## Ni3Sn2Sb2 (space group C2/m, #12), +1% biaxial strain parallel to (001)
PET-OMat-S (machine-learned potential) results
energy relative to the unstrained structure: 1.415 meV atom⁻¹
average in-plane stress (tensile positive): 1.238 GPa

## VTe4 (space group C2/c, #15)
r2SCAN+D3(BJ) results
density ρ: 6.444 g/cm3
average nearest-neighbor distance: 2.690 angstrom
unit-cell parameter a: 14.08 angstrom
lattice parameter b: 11.82 angstrom
cell parameter along the c axis: 7.304 angstrom
interaxial angle β in the conventional cell: 107.9 deg

## 2H-AlP, at 3 GPa
HSE06@PBE results
theoretical smallest valence-to-conduction band gap at the same k-point: 3.346 eV
measured: AlP (F-43m) at ambient pressure: smallest direct gap = 3.6 eV (298 K, at zone centre)

## tetragonal rutile SnO2, under biaxial strain of +3.6% in the (001) plane, other dimensions fixed
PW91 results
theoretical VBM–CBM gap: 0.41 eV
measured: unstrained SnO2 (rutile, P42/mnm): band gap = 3.7 eV

## A15 Mo3Ga (space group Pm-3n), at 4.5 GPa
DFT (PBE) results
unit-cell parameter a: 4.933 angstrom
density ρ: 9.893 g/cm3
average nearest-neighbor distance: 2.539 angstrom
minimum first-shell coordination distance d_min of Ga: 2.758 angstrom
longest center-to-vertex distance in the Ga coordination polyhedron: 2.758 angstrom
change in cell volume: -1.888 %
measured: Mo3Ga (A15, Pm-3n) at ambient pressure: a = 4.94 Å

## hexagonal BaH2
DFT (PBE) results
theoretical smallest valence-to-conduction band gap at the same k-point: 2.824 eV

## NiSbS4 (space group P2/m, #10)
PET-OMat-S (machine-learned potential) results
remark: doubtful: it relaxed to a cell whose proportions differ from the given one's by over 8%
softest optical mode frequency at q = 0 (negative if unstable): 100.5 cm^-1

## Li2CoCl4 (space group Cmmm, #65), -4.5% biaxial strain parallel to (001)
DFT-LDA results
magnetic moment per atom: 0.43 μB per atom
measured: unstrained Li2CoCl4 (Cmmm): saturation moment per atom = 0.34 μB (powder, in a saturating field, 2.5 K, SQUID magnetisation at 70 kOe)

## CuAl3 (space group P4/mmm, #123)
DFT (r2SCAN) results
mean density of states in a window of roughly ±0.2 eV centred on E_F: 0.282 states/eV per atom
Fermi velocity averaged over the Fermi surface: 11.48 10⁵ m/s

## Er2TbCo13C2 (space group P6/mmm, #191)
DFT (PBE) results
unit-cell parameter a: 4.963 angstrom
cell parameter along the c axis: 10.58 angstrom

## NiAgCu4Al2 (space group R3m, #160)
DFT (PBEsol) results
mean density of states in a window of roughly ±0.2 eV centred on E_F: 0.306 states/eV per atom

## ordered W0.5Mo0.5O2 (space group Cmmm, #65)
MACE-MPA-0 (machine-learned potential) results
remark: doubtful: it relaxed to a cell whose proportions differ from the given one's by over 8%
isotropic shear modulus μ (Hill approximation): 69.43 GPa
Young's modulus (Voigt–Reuss–Hill average): 187.2 GPa
Poisson's ratio (Voigt–Reuss–Hill average): 0.348
longitudinal acoustic velocity (polycrystalline average): 6.269 km/s
shear sound speed (polycrystalline): 3.028 km/s
Debye temperature Θ_D from the average sound velocity: 435.9 K

## Fe2PtNi2 (space group Cm, #8), under biaxial strain of +3% in the (001) plane, other dimensions fixed
DFT (PBEsol) results
average nearest-neighbor distance: 2.513 angstrom
minimum first-shell coordination distance d_min of Ni: 2.472 angstrom
longest center-to-vertex distance in the Ni coordination polyhedron: 2.682 angstrom

## Au (space group Im-3m, #229)
optB88-vdW results
remark: doubtful
mean density of states in a window of roughly ±0.2 eV centred on E_F: 0.278 states/eV per atom

## GaBO2S (space group Ima2), +1.2% shear strain between [010] and [001]
PET-MAD-S 1.6 (machine-learned potential) results
energy relative to the unstrained structure: 0.182 meV atom⁻¹
shearing stress: 0.315 GPa

## ZrWGeSi3 (space group Amm2, #38), cell parameters taken from TaWGeSi3
DFT (PBEsol) results
theoretical VBM–CBM gap: 0.00 eV